Simulation summary

| formula | space group | case | method | remark | result | experiment |
|---|---|---|---|---|---|---|
| Ta | Im-3m | at 2 GPa | PET-MAD-S 1.6 (machine-learned potential) | - | volume per atom 17.9 Å3/atom | Ta (Im-3m) at ambient pressure: volume 18.01 Å³/atom (diffraction) |
| Cl3 Cs2 Ge1 I3 | #160 | - | DFT (PBEsol) | - | unit cell dimension a 7.872 Å; c lattice constant 18.69 Å; volumetric mass density 4.100 g cm⁻³; average distance from each atom to its closest neighbor 2.785 Å | - |
| O6 Si2 Sn1 | #5 | -1.6% isotropic strain within the (001) plane | DFT (PBEsol) | - | effective mass of electrons 0.55 m_e | - |
| Ag2 Ba1 Se4 Ti1 | #23 | - | PET-MAD-S 1.6 (machine-learned potential) | without LO-TO splitting | maximum zone-center phonon frequency (no LO-TO splitting) 324 cm^-1 | - |
| Na1 Nb1 O2 | #166 | - | DFT (PBE) | - | computed energy gap 0.00 eV | - |
| Ba2ZrPbO6 | P4/mmm | +1.5% uniaxial strain along [001] | GLLB-SC | doubtful | hole conductivity effective mass (directional harmonic mean) 0.619 m_e | - |
| Ge1 O8 Sn3 | #65 | - | DFT (PBEsol) | - | volumetric mass density 6.708 g cm⁻³; average distance from each atom to its closest neighbor 1.974 Å | - |
| Al2 Co1 Cu1 | #123 | under uniaxial strain of -1.5% in the [100] direction | AM05 | - | density of states within about 0.2 eV of the Fermi energy 0.524 states/eV per atom; mean carrier speed at the Fermi energy 4.352 10⁵ m/s; largest atomic spin magnetic moment 0.001 μ_B | - |
| BaMgS2O7 | Ama2 | - | r2SCAN meta-GGA | - | computed energy gap 0.86 eV | - |
| Al1 As2 In3 P2 | #8 | - | PET-MAD-S 1.6 (machine-learned potential) | - | heat of formation -0.44 eV/atom | - |
| C1 Si1 | #119 | +2% biaxial strain parallel to (001), zero out-of-plane strain | DFT (PBEsol) | - | density of states within about 0.2 eV of the Fermi energy 0.243 states/eV per atom; ⟨σ_∥⟩ (tension positive) 6.808 GPa | - |
| fcc Au | - | - | DFT-LDA | - | volumetric mass density 19.61 g cm⁻³; average distance from each atom to its closest neighbor 2.868 Å; unit cell dimension a 4.056 Å; Au-site bond length averaged over the 12 nearest neighbours 2.868 Å | density 19.32 g/cm³ (fcc, 273 K), a = 4.079 Å (fcc, 298 K, X-ray diffraction) |
| KAgF2 | P-3m1 | - | PET-MAD-S 1.6 (machine-learned potential) | - | lowest ω_opt(Γ) (< 0 if imaginary) 65.55 cm^-1 | - |
| Ir1 Mg1 P2 | #160 | - | PET-OMat-S (machine-learned potential) | - | volume per atom 21.0 Å3/atom | - |
| La1 O1 P1 Zn1 | #129 | +1% biaxial strain parallel to (100), zero out-of-plane strain | DFT (PBE) | without LO-TO splitting | maximum zone-center phonon frequency (no LO-TO splitting) 430 cm^-1 | - |
| WTiGe2 | Pmm2 | - | r2SCAN+rVV10 | doubtful: it includes the strain energy of another functional's geometry | heat of formation -0.14 eV/atom | - |
| As1 In3 P2 | #119 | - | DFT-LDA | - | heat of formation -0.22 eV/atom | - |
| H1 Li1 Nb2 O6 | #146 | under 1.5 GPa | DFT (PBEsol) | - | hole conductivity effective mass (directional harmonic mean) 1.701 m_e | - |
| Co3 Fe4 Mn1 | #123 | - | DFT (PBEsol) | - | volumetric mass density 8.572 g cm⁻³; average distance from each atom to its closest neighbor 2.424 Å; unit cell dimension a 2.798 Å; c lattice constant 11.26 Å; Mn-site bond length averaged over the 8 nearest neighbours 2.420 Å | - |
| PbSi5N8 | R-3m | - | PET-OMat-S (machine-learned potential) | - | lowest ω_opt(Γ) (< 0 if imaginary) 126.8 cm^-1 | - |
| A15 Cr3Ir | - | under uniaxial strain of -0.8% in the [110] direction | PET-OMAD-S (machine-learned potential) | - | E_strain 0.574 meV per atom; uniaxial stress σ (positive in tension) -1.899 GPa | - |
| Bi1 Li2 Nb1 O6 | #148 | under uniaxial strain of -1.5% in the [0001] direction | DFT (PBE) | - | effective mass of electrons 0.66 m_e | - |
| Bi1 Ho1 | #225 | - | DFT (PBEsol) | not the ground state | volume per atom 30.7 Å3/atom | volume 30.20 Å³/atom (diffraction) |
| Mo5 N6 Nb1 | #164 | - | PET-OMat-S (machine-learned potential) | - | heat of formation -0.56 eV/atom | - |